compound, symmetry, case, theory, remark, result, measured
TaVRu2, P4/mmm, -, DFT-HSE06, -, average volume per atom 14.4 Å³/atom, -
Tl2HgSiSe4, I-42m, -, TASK, -, calculated lowest direct bandgap 1.974 eV, -
ordered In0.25Ga0.25Al0.5N, I-42m, -1.2% biaxial strain parallel to (001), vdW-DF-C09, -, calculated Eg 2.07 eV, -
L10 MnPd, -, -2.25% uniaxial deformation along [110], DFT-r2SCAN, -, calculated Eg 0.00 eV, -
Zr6C2B, P-31m, -, DFT-HSE06, -, average volume per atom 17.8 Å³/atom, -
LiFe2Si, Fm-3m, -, DFT-HSE06, doubtful, average volume per atom 12.5 Å³/atom, -
ordered Hf0.5Zr0.5Mo2, F-43m, -, DFT-HSE06, -, ΔHf -0.14 eV atom⁻¹, -
GaAlNP, P3m1, -, DFT-r2SCAN, without LO-TO splitting, highest-frequency Γ mode without LO–TO splitting 680 1/cm, -
TaMoCSe2, P3m1, -, DFT (LDA), -, average volume per atom 15.9 Å³/atom, -
BaCaAg2Sn2, Imm2, "-2.25% biaxial strain in the (100) plane, other dimensions held", MACE-MPA-0 (machine-learned potential), -, frequency of the lowest Γ-point optical mode (negative values denote imaginary frequencies) 42.69 1/cm, -
Sr2AuN, R-3m, -, DFT-PBEsol, -, average volume per atom 23.3 Å³/atom, Sr2AuN (Cmcm): volume = 23.61 Å³/atom (diffraction)
CaY2SbN, P4/mmm, -, PET-MAD-S 1.6 (machine-learned potential), -, Voigt–Reuss–Hill shear modulus 40.01 GPa; E_Hill 101.4 GPa; c11 152.1 GPa; c12 55.57 GPa; c13 38.17 GPa; c33 102.8 GPa, -
ScAg3As2O8, C2/m, +2% uniaxial strain along [010], DFT-r2SCAN, -, d_max from Sc to its first coordination shell 2.130 angstrom; mean lateral strain ε_lat -0.508 %, -
AlInPBi, Pmm2, -, PET-MAD-S 1.6 (machine-learned potential), -, average volume per atom 28.5 Å³/atom, -
A15 Mo3Ir, -, -, DFT-r2SCAN, -, ν_VRH 0.326; longitudinal sound velocity vl (polycrystalline) 5.952 km s⁻¹; S-wave velocity of the polycrystalline material 3.023 km s⁻¹; ΘD (elastic) 405.5 K, Debye temperature = 452 K (A15)
LiAg2NbSe3S, Cm, -, DFT-r2SCAN, -, hole effective mass (harmonic mean over directions) 0.759 m_0; highest phonon frequency at q = 0 for the cell used in the calculation 424.4 1/cm; ΔE_mix vs. P-42m LiAg2NbSe4 and P-42m LiAg2NbS4 -1.996 meV per atom, -